DFT-PBEsol run on PuAs (space group Fm-3m, cubic) finished: magnetic moment = 2.5 μB per atom; vs observed: saturation moment per atom = 0.175 μB (NaCl type, extrapolated to 0 K)
MACE-MPA-0 (machine-learned potential) run on WHf4CN4 (space group I4mm, tetragonal) finished: formation energy = -1.4 eV per atom
HSEsol run on LiRbH2Br2Cl2 (space group C2, monoclinic), uniaxial [010] strain of +2.4% finished: calculated band gap = 5.6 eV
DFT (r2SCAN) run on In5Au6 (space group C2/m, monoclinic) finished: volume = 21 Å³ per atom
SCAN run on half-Heusler TiNiGe (space group F-43m), +2.4% uniaxial strain along [111] finished: calculated smallest direct gap = 1.435 eV
DFT (LDA) run on SnH3Cl (space group Cmc21), at 1 GPa finished: electron effective mass = 0.43 electron masses
DFT-PBEsol run on TlCs4As3 (space group Pmm2, orthorhombic) finished: density of states within about 0.2 eV of the Fermi level = 0.422 states/eV per atom
DFT (r2SCAN) run on PtNb3O8 (space group Cm, monoclinic) finished: mean distance from the Pt site to its 6 nearest neighbours = 2.304 Å
PET-OMat-S (machine-learned potential) run on AlTlIr4Mn2 (space group P4/mmm, tetragonal) (remark: not the ground state) finished: elastic constant C44 = 82.82 GPa, Poisson's ratio (Hill average) = 0.325, longitudinal speed of sound in a polycrystal = 4.297 km/s, transverse speed of sound in a polycrystal = 2.190 km/s, elastic Debye temperature = 296.8 K
PET-OMat-S (machine-learned potential) run on AlPd7Ge2 (space group I4/mmm, tetragonal) finished: formation energy = -0.6 eV per atom
MACE-MPA-0 (machine-learned potential) run on Rh (space group R-3m, rhombohedral), at p = 3 GPa finished: volume = 14 Å³ per atom; vs observed: Rh (Fm-3m) at ambient pressure: volume = 13.75 Å³/atom (diffraction)
SevenNet-0 (machine-learned potential) run on CrMnPt6 (space group P4/mmm), +1% biaxial strain in the (110) plane finished: volume = 15 Å³ per atom
SevenNet-0 (machine-learned potential) run on AuNi2Zr5 (space group P-4m2, tetragonal) finished: formation energy = -0.2 eV per atom
WC run on Pt4MoNb5 (space group P4/mmm, tetragonal) (remark: doubtful: it includes the strain energy of another functional's geometry) finished: formation energy = -0.4 eV per atom
optPBE-vdW run on PbCuAgY (space group F-43m, cubic) finished: formation energy = -0.2 eV per atom
DFT (r2SCAN) run on WMoSb3 (space group Cm, monoclinic), at p = 1 GPa finished: lattice constant a = 14.57 Å, lattice constant b = 3.399 Å, lattice constant c = 10.47 Å, density = 10.13 g/cm³, mean distance to the nearest neighbour = 2.719 Å, shortest distance from W to its first shell of neighbours = 2.692 Å
SOGGA11 run on Zr2Co2GeSb (space group I-42d) (remark: doubtful: it includes the strain energy of another functional's geometry) finished: formation energy = -0.8 eV per atom
DFT-PBEsol run on In4AuAgYb2 (space group Amm2, orthorhombic), uniaxial [010] strain of -1.5% finished: energy relative to the unstrained cell = 1.019 meV/atom, uniaxial stress, positive in tension = -0.864 GPa
DFT-PBEsol run on Ni3Co3Fe (space group R3m, rhombohedral) finished: magnetic moment = 1.3 μB per atom
r2SCAN+D3(BJ) run on C5H2BrI2N (space group P2_1/c, monoclinic) finished: formation energy = 0.1 eV per atom
DFT-PBEsol run on CdK2GeSe4 (space group I-4, tetragonal) finished: electron effective mass = 0.26 electron masses
DFT (r2SCAN) run on BaOsN3 (space group Pmc21), on the lattice of BaFeN3 finished: mean distance to the nearest neighbour = 1.761 Å, mean distance from the Os site to its 3 nearest neighbours = 1.846 Å
DFT-PBEsol run on CdZnSr4Ge4O2S12 (space group P-4, tetragonal) (remark: doubtful) finished: hole mass (harmonic mean over directions) = 2.285 m_e
DFT-PBEsol run on Pt5La (space group P6/mmm, hexagonal) finished: density of states within about 0.2 eV of the Fermi level = 0.717 states/eV per atom
DFT (r2SCAN) run on InGaSbAs (space group Cm), at 0.5 GPa finished: volume = 28 Å³ per atom
DFT-PBEsol run on ordered Fe3Sn0.5Si0.5 (space group P4/mmm, tetragonal), non-spin-polarized finished: volume = 11 Å³ per atom
hybrid DFT (HSE06) run on Co6FeMn (space group Pmmm, orthorhombic) finished: magnetic moment = 2.2 μB per atom
DFT-PBEsol run on Cr3Ti2Sc (space group P4/mmm, tetragonal), +2.4% equibiaxial strain in (001) (remark: doubtful) finished: magnetic moment = 0.0 μB per atom
DFT (r2SCAN) run on K2CaZrSe4 (space group P2/m) finished: electron effective mass = 0.60 electron masses
HSE06+D3 run on Hf3PtS2Se6 (space group P2/m), +1% uniaxial strain along [010], other dimensions held finished: mean distance to the nearest neighbour = 2.563 Å, shortest distance from Pt to its first shell of neighbours = 2.421 Å, longest distance from Pt to its first shell of neighbours = 2.554 Å
SevenNet-0 (machine-learned potential) run on PtGe4 (space group P3121) (remark: without LO-TO splitting) finished: highest zone-center phonon = 194 cm⁻¹
SevenNet-l3i5 (machine-learned potential) run on Hf6SiGe5 (space group C2, monoclinic) finished: formation energy = -0.7 eV per atom